{"compound": "lead zirconate titanate 50/50", "space_group": "Pmm2", "method": "SevenNet-l3i5 (machine-learned potential)", "remark": "without LO-TO splitting", "maximum zone-center phonon frequency (no LO-TO splitting) [cm-1]": 736}
{"compound": "Rb2Co3MnF12", "space_group": "R-3m", "method": "PBE+U", "a-axis lattice constant [Å]": 7.319, "length of lattice vector c [Å]": 18.48}
{"compound": "InAlAsSb", "space_group": "P3m1", "method": "MACE-MPA-0 (machine-learned potential)", "remark": "without LO-TO splitting", "maximum zone-center phonon frequency (no LO-TO splitting) [cm-1]": 326}
{"compound": "HgZnSeTe", "space_group": "P3m1", "method": "PBEsol", "remark": "without LO-TO splitting", "maximum zone-center phonon frequency (no LO-TO splitting) [cm-1]": 204}
{"compound": "In2Ga2P3As", "space_group": "Cm", "system": "on the lattice of In2Ga2P3Sb", "method": "HSE06+D4", "calculated direct band gap [eV]": 1.079}
{"compound": "wurtzite mercury(II) sulfide", "system": "-2.4% uniaxial strain along [11-20]", "method": "PBE", "mean transverse normal strain [%]": 0.841}
{"compound": "orthorhombic tridymite (silicon(IV) oxide)", "space_group": "C2221", "method": "r²SCAN", "average electron effective mass [m₀]": 0.55, "measured": "SiO2 (amorphous): electron mass 0.5 m_e (film, tunnelling effective mass, thermally grown thin oxide, Fowler-Nordheim tunnelling)"}
{"compound": "LaIn3", "space_group": "Pm-3m", "method": "PBE", "density of electronic states g(E) within roughly 0.2 eV on either side of the Fermi level [states/eV per atom]": 0.529}
{"compound": "tungsten(IV) sulfide", "system": "2D sheet, +1% uniaxial strain along a shortest lattice vector", "method": "HSE06", "ionisation energy [eV]": 6.10}
{"compound": "cobalt ferrite", "space_group": "Fd-3m", "system": "at 5 GPa", "method": "PET-OMat-S (machine-learned potential)", "cell volume per atom [A^3/atom]": 10.0}
{"compound": "platinum disulphide", "space_group": "P-3m1", "system": "+0.8% biaxial strain in the (0001) plane", "method": "PBE+D3(BJ)", "lowest optical phonon frequency at Γ (imaginary shown as negative) [cm-1]": 289.4}
{"compound": "CdZnTe2", "space_group": "P3m1", "system": "-2.4% biaxial strain in the (0001) plane", "method": "GW (G0W0 from PBEsol)", "calculated bandgap [eV]": 1.28}
{"compound": "InGaAlSb3", "space_group": "P3m1", "method": "PBE", "remark": "without LO-TO splitting", "maximum zone-center phonon frequency (no LO-TO splitting) [cm-1]": 302}
{"compound": "tricalcium tungstate", "space_group": "R-3", "system": "-1% biaxial strain in the (0001) plane", "method": "r²SCAN", "cell volume per atom [A^3/atom]": 13.9, "measured": "unstrained Ca3WO6 (P21/c): volume 12.91 Å³/atom (diffraction)"}
{"compound": "MgZnSeTe", "space_group": "R3m", "method": "PBEsol", "Debye characteristic temperature from elastic data [K]": 223.2}
{"compound": "GaB5N4As2", "space_group": "P3m1", "system": "at 4 GPa", "method": "LDA", "remark": "doubtful", "density of electronic states g(E) within roughly 0.4 eV on either side of the Fermi level [states/eV per atom]": 0.107}